First-principles data

rhombohedral NaRhS2 in R-3m by GGA-PBEsol (remark: doubtful) -> static relative permittivity 15
hexagonal SrAgBi in P6_3mc by GGA-PBEsol (remark: without LO-TO splitting) -> highest-frequency Γ mode without LO–TO splitting 141 cm^-1
trigonal ordered Pb2ZnSe2.5Te0.5 in P-3m1 by MACE-MPA-0 (machine-learned potential) -> V/N 27 Å³ per atom
Mg2GeO4 in Fd-3m, +3% uniaxial strain along [001], other dimensions held by G0W0+BSE -> refractive index n at 589 nm with electron-hole interaction 1.772 [measured: unstrained Mg2GeO4 (Fd-3m): refractive index = 1.769 (powder, at 589 nm, grain immersion in white light)]
tetragonal BeHg4Se5 in I-4 by QSGW -> calculated band gap 0.8 eV
Er2BiS2 in I4/mmm by HSE -> magnetic moment 1.4 μB per atom
monoclinic ZrTa2W3 in P2/m by HSE -> V/N 17 Å³ per atom
cubic SrCaSn in F-43m by GGA-PBEsol -> V/N 38 Å³ per atom [measured: SrCaSn (Pnma): volume = 35.12 Å³/atom (diffraction)]
orthorhombic Ta3Rh5 in Cmmm, -1.6% biaxial strain parallel to (001) by r²SCAN -> min. optical phonon freq. at Γ (imag. as negative) 95.27 cm^-1
triclinic ZnGa2Se3Te in P1 by PET-OMAD-S (machine-learned potential) -> E_f -0.5 eV/atom
ε-Ag3Sn in Pmmn, -0.75% uniaxial strain along [010] by GGA-PBEsol -> min. optical phonon freq. at Γ (imag. as negative) 64.97 cm^-1
orthorhombic MoMnIrNi in Pmmm by GGA-PBEsol (remark: doubtful) -> E_f -0.2 eV/atom
tetragonal BaMgInSn2 in I-4m2 by r²SCAN -> V/N 30 Å³ per atom
trigonal InAl5N6 in P31m by r²SCAN -> V/N 11 Å³ per atom
hexagonal MoPt5 in P-62m by HSE -> DOS within ~0.2 eV of EF 0.872 states/eV per atom
beta-BeO, ε_[110] = -2%, uniaxial by MS0 -> V/N 7 Å³ per atom [measured: unstrained BeO (P42/mnm): volume = 6.97 Å³/atom (diffraction)]